Simulation summary

crystal & symmetry & theory & cell volume per atom [Å³ per atom] & expt. \\
\hline
GdBi2O4At & P4/mmm & r²SCAN & 19 & - \\
Ag$_3$In$_3$SnS$_8$ & R$\bar{3}$m & r²SCAN & 21 & - \\
Fe$_4$Ni$_3$Pd & Pmma & r²SCAN & 12 & - \\
Nd$_2$Zn$_5$Sn & Cmcm & r²SCAN & 21 & volume 20.81 Å³/atom (200 K, diffraction) \\
C$_{18}$H$_{16}$O$_5$ & P$\bar{1}$ & r2SCAN+rVV10 & 9 & - \\
ZrAu$_8$ & I4/mmm & r²SCAN & 18 & - \\
KNbSiO$_5$ & C2/c & r²SCAN & 13 & - \\
Y$_2$SnS$_4$ & C2/m & r2SCAN+rVV10 & 26 & - \\